Calculations on Sc2InAlN4 (space group Pm) (-2% uniaxial strain along [010]) with DFT-r2SCAN yield a volume of 13 Å³/atom. With DFT-HSE06, we obtain for Y₃Fe₂Cd intermetallic (space group P4/mmm, no. 123) (remark: doubtful) a volume of 24 Å³/atom. Calculations on In2 P4 Si1 Zn1 (space group I4̄2m, no. 121) with r2SCAN+SOC yield a volume of 22 Å³/atom. Calculations on SrMgInZn (space group R3m) with DFT-r2SCAN yield a density of 4.388 g/cm³, a mean distance to the nearest neighbour of 2.957 Å, a lattice constant a of 4.709 Å, a lattice constant c of 17.27 Å and a mean distance from the In site to its 10 nearest neighbours of 3.179 Å. With DFT-PBEsol, we obtain for cadmium bismuth iodide (Cd₃BiI₃) (space group Pm, no. 6) a volume of 42 Å³/atom. With DFT-PBEsol, we obtain for ordered Ba₀.₅Sr₀.₅Au₂AgZn₂ (space group C2/m, no. 12) a lowest optical phonon at the zone centre (negative if imaginary) of 39.30 cm⁻¹. Calculations on YSc₃Cu₄ intermetallic (space group P4/mmm, no. 123) (in the YSc₃Pd₄ lattice) with DFT-r2SCAN yield a calculated band gap of 0.0 eV. Calculations on barium calcium oxide (Ba₂CaO₃) (space group C2/c, no. 15) with DFT-r2SCAN (remark: without LO-TO splitting) yield a highest zone-center phonon of 565 cm-1. With DFT-HSE06, we obtain for NaLi2TaSSe3 (space group Cm) a calculated band gap of 3.6 eV. Calculations on manganese iron boride (MnFeB₂) (space group Amm2, no. 38) with DFT-HSE06 yield a magnetic moment of 1.3 μB/atom. Experimentally, MnFeB2 (alloy, Pnma) has a saturation moment per atom of 0.6816 μB (magnetometry). With DFT-PBEsol, we obtain for barium selenide (BaSe₃) (space group Cmcm, no. 63) a shear modulus (Hill average) of 8.32 GPa, a Young's modulus (Hill average) of 22.02 GPa, a Poisson's ratio (Hill average) of 0.324, a longitudinal speed of sound in a polycrystal of 2.568 km/s, a transverse speed of sound in a polycrystal of 1.311 km/s and an elastic Debye temperature of 137.6 K. With DFT-PBEsol, we obtain for Ba3Lu2O7 (space group I4/mmm) (at 12 GPa) a lowest optical phonon at the zone centre (negative if imaginary) of 60.73 cm⁻¹. With evGW0@PBEsol, we obtain for CsLiAuBi intermetallic (space group Ama2, no. 40) a calculated band gap of 0.6 eV. With DFT (LDA), we obtain for ordered CsSbS₀.₅Te₁.₅ (space group P1, no. 1) (remark: doubtful: it includes the strain energy of another functional's geometry) a formation energy of -0.5 eV/atom. With WC, we obtain for ScMo₅ intermetallic (space group C2/m, no. 12) (biaxially strained by -0.75% in the (001) plane) a volume of 16 Å³/atom. With DFT-PBEsol, we obtain for RhCu₄Al₅ intermetallic (space group P4/mmm, no. 123) (remark: without LO-TO splitting) a highest zone-center phonon of 367 cm-1.